Computed values

formula	symmetry	case	functional	remark	result	lab value
InGa₃As₄ (indium gallium arsenide)	No. 38	substitutional tin on the indium site (Sn(In)), sublattice concentration 1/4	r2SCAN+rVV10	doubtful	substitution energy 1.15 eV	-
HfSnSi₂O₈	No. 119	substitutional antimony on the silicon site (Sb(Si)) (site 2 of 2), sublattice concentration 1/6	PBEsol	doubtful	substitution energy 7.68 eV	-
TaMoS₂Se₂	No. 187	substitutional iron on the molybdenum site (Fe(Mo)), biaxially strained by -3% in the ordered crystal's own (0001) plane, 1 out of 4	PBE+D3(BJ)	-	substitution energy 2.78 eV	-
Mo₉B₅P	No. 38	middle pair	PBE	-	electronic density of states near the Fermi level (within about 0.4 eV) 0.608 states/eV per atom; pair interaction energy E_int (negative values indicate attraction) -0.203 eV	-
Ta5NbN6	P-62m	-	LDA	-	electronic density of states near the Fermi level (within about 0.4 eV) 0.112 states/eV per atom	-
(001)-oriented rock salt TiN surface	-	12.6-Å-thick slab	PET-OMat-S (machine-learned potential)	-	surface energy γ 1.10 J/m2	-
Sn3C2Ge	P3m1	(11-20) surface, 7.6 Å film	PBE	doubtful: it includes the strain energy of another functional's geometry	surface energy γ 0.71 J/m2	-
WMoAl₁₀ intermetallic	No. 149	neutral aluminum monovacancy (V(Al)) (site 2 of 5), vs. pure elements, 36 atoms/cell	PBEsol	-	formation energy 1.98 eV	-
(101̄0)-oriented wurtzite AlN surface	-	10.9-Å-thick slab	HSE06@PBE	-	ionization energy 6.55 eV	AlN (P63mc): ionisation energy 9.5 eV (air-exposed epitaxial film, unchanged after sputter and anneal, synchrotron ARUPS)
PtAs₂ (platinum arsenide)	No. 205	-	r2SCAN	-	volume per atom 18.1 Å3/atom	volume 17.70 Å³/atom (diffraction)
Si	C2/m	-	PBEsol	-	volume per atom 20.9 Å3/atom	Si (Fd-3m): volume 20.02 Å³/atom (diffraction)
Bi₃Te₂S	No. 164	substitutional phosphorus on the sulfur site (P(S)), sublattice concentration 1/6	PBE+D3(BJ)	-	lattice parameter a 4.281 Å; c lattice constant 23.35 Å; average distance from the dopant site to its 3 nearest neighbors 2.766 Å; change in average atomic volume -0.694 %	-
MoVS₃Se	No. 156	neutral sulfur monovacancy (v(S)) (site 3 of 3), calculated in a cell of 24 atoms	LDA	-	electronic density of states near the Fermi level (within about 0.4 eV) 0.464 states/eV per atom; spin polarization P close to the Fermi level -6.89 %; total magnetization of the cell 1.155 Bohr magnetons; largest on-site spin moment 0.330 Bohr magnetons	-
Cs₂P₃ (cesium phosphide)	No. 69	substitutional potassium on the cesium site (K(Cs)) (10-fold site), sublattice concentration 1/12	PBEsol	-	lattice parameter a 9.240 Å; unit-cell edge length b 9.841 Å; c lattice constant 15.08 Å; average distance from the dopant site to its 10 nearest neighbors 3.473 Å; change in average atomic volume -1.210 %	-
zinc blende InN	-	-	PBEsol	-	volume per atom 15.5 Å3/atom	InN (P63mc): volume 15.39 Å³/atom (diffraction)
TiSnO4	Pmn21	(100) surface, 6.2 Å film	rigid-ion Morse (force field)	-	surface energy γ 2.06 J/m2	-
(100)-oriented HfTiGeSi₃ surface	No. 5	4.3-Å-thick slab	PBEsol	-	electronic density of states near the Fermi level (within about 0.2 eV) 0.570 states/eV per atom	-
Ga₃AlP₄ (gallium aluminum phosphide)	No. 38	-	GFN1-xTB (tight binding)	-	volume per atom 22.2 Å3/atom	-
WGeSi	No. 107	substitutional tin on the germanium site (Sn(Ge)), sublattice concentration 1/9	MACE-MPA-0 (machine-learned potential)	-	substitution energy 1.34 eV	-
NiCu intermetallic	No. 187	-	PBEsol	doubtful	largest on-site spin moment 0.135 Bohr magnetons	-
SiGe₅N₈	No. 6	substitutional gallium on the germanium site (Ga(Ge)) (site 5 of 5), sublattice concentration 1/10	PBEsol	-	lattice parameter a 7.993 Å; unit-cell edge length b 3.054 Å; c lattice constant 8.025 Å; average distance from the dopant site to its 4 nearest neighbors 1.893 Å; change in average atomic volume 0.853 %	-
(110)-oriented zinc blende SiGe surface	No. 216	H-passivated thin film, t = 11.9 Å	HSEsol	-	calculated smallest valence-to-conduction band gap at the same k-point 1.579 eV	-
HfZrTi₂Si₈ (hafnium zirconium titanium silicide)	No. 8	-	PBEsol	-	ΔHf -0.68 eV atom⁻¹	-
Fe₂CoAl intermetallic	No. 123	neutral nitrogen interstitial defect (Nᵢ), calculated in a cell of 32 atoms	r2SCAN	-	electronic density of states near the Fermi level (within about 0.4 eV) 0.620 states/eV per atom; spin polarization P close to the Fermi level -44.83 %; total magnetization of the cell 48.07 Bohr magnetons; largest on-site spin moment 2.724 Bohr magnetons	-
(110)-oriented zinc blende HfC surface	-	14.3-Å-thick slab	LDA	-	ionization energy 3.44 eV	-
galena (PbS)	-	(001) face, 17.7-Å-thick slab	WC	-	ionization energy 4.35 eV	PbS (Fm-3m): ionisation energy 5 eV (photoemission threshold)
LiAsF6	R-3	Si substituting for As, 1 in 4	r2SCAN	-	calculated largest gap near EF 6.335 eV; calculated energy separation between the highest filled and lowest empty states 0.000 eV	-
InVO₃ (indium vanadium oxide)	No. 161	-	PBEsol	-	net magnetic moment μ 0.39 μB/atom	-
RuRhCoAl₃ intermetallic	No. 38	-	MACE-MPA-0 (machine-learned potential)	-	bulk modulus B 194 GPa	-
ZrAgGe (zirconium silver germanide)	No. 139	(001) face, 7.2-Å-thick slab	PBEsol	-	mean nearest-neighbor separation 2.740 Å; slab thickness d between the centres of the outermost atoms 4.713 Å; minimum distance between any two atoms 2.740 Å	-
Sn4S7Se	R3m	-	PW91	-	calculated largest gap near EF 0.885 eV; calculated energy separation between the highest filled and lowest empty states 0.885 eV	-
CsRbHfF6	P3m1	-	PET-MAD-S 1.6 (machine-learned potential)	-	Voigt–Reuss–Hill shear modulus 13.47 GPa; Hill-averaged Young's modulus 34.77 GPa; maximum phonon frequency at Γ (simulation cell) 568.9 1/cm; energy relative to the composition-weighted average of Cs₂HfF₆ and Rb₂HfF₆ in their P3̄m1 forms 7.214 meV per atom; Poisson's ratio (Hill) 0.291; longitudinal wave speed cL in a polycrystal 2.976 km/s	-